Simulation summary

At the OFR2 level, Ca8Pd3Au3Zn2 in Fmm2 shows a mean density of states in a window of roughly ±0.4 eV centred on EF of 0.491 states/eV per atom.

At the HSE06 level, SrPdGa4 in Cmcm shows an E_form of -0.54 eV atom⁻¹.

Experiment gives Cs3Bi2Br9 (P-3m1) an optical gap of 2.46 eV (layered vacancy-ordered perovskite, powder, UV-vis reflectance). At the HSEsol level, trigonal cesium bismuth bromide shows a theoretical widest gap in the density of states around EF of 3.158 eV and a theoretical highest occupied to lowest unoccupied eigenvalue gap of 3.158 eV.

At the r2SCAN level, the point defect As_Si (next to 3 Ni and 6 Ta) in TaNiSi in P-62m (16.7% As-doped) shows a mean density of states in a window of roughly ±0.4 eV centred on EF of 0.655 states/eV per atom.

At the rSCAN level, Sr2MgV2O8 in R-3m shows a theoretical bandgap energy of 3.96 eV.

According to r2SCAN, the point defect V_P⁰ (site 1 of 4) in InAl2P3 in R3 (48-atom host supercell, chemical potentials taken from the elemental phases) has a ΔEf of 5.24 eV.

According to TM, the point defect Y_Mg in wolframite-type magnesium tungstate in P2/c (site fraction 1/4) has a cell spin magnetic moment of 1 μB and a largest single-site spin moment (m_max) of 0.521 μB.

According to HSE03, the (10-10) surface of La3Bi2Se in P-3m1 (7.8 Å film) has a theoretical bandgap energy of 0.00 eV.

At the r2SCAN level, the point defect In_Pb (site 2 of 2) in lead(II) oxide (PbO) in P212121 (site fraction 1/16) shows a length of lattice vector a of 5.228 Å, a unit-cell parameter b of 5.565 Å, a lattice parameter c of 10.85 Å, an average bond length at the dopant site (3 nearest neighbors) of 2.126 Å and a relative change in volume per atom of -0.368 %.

According to HSE06, a neutral Zr-on-Pb antisite in Zr2PbC in P63/mmc (32-atom cell) has a mean density of states in a window of roughly ±0.4 eV centred on EF of 0.417 states/eV per atom.

At the HSE06 level, the point defect V_C⁰ (next to 3 Mo and 3 Ti) in Ti2ZrMoC4 in R3m (32-atom host supercell) (remark: doubtful: the average over energy may be far from the value at the Fermi level itself, and can even change the other way) shows a mean density of states in a window of roughly ±0.4 eV centred on EF of 0.218 states/eV per atom.

At the PBEsol level, Ta4WCr in P4/mmm shows a lowest zone-center optical phonon frequency (negative if imaginary) of 42.85 cm-1.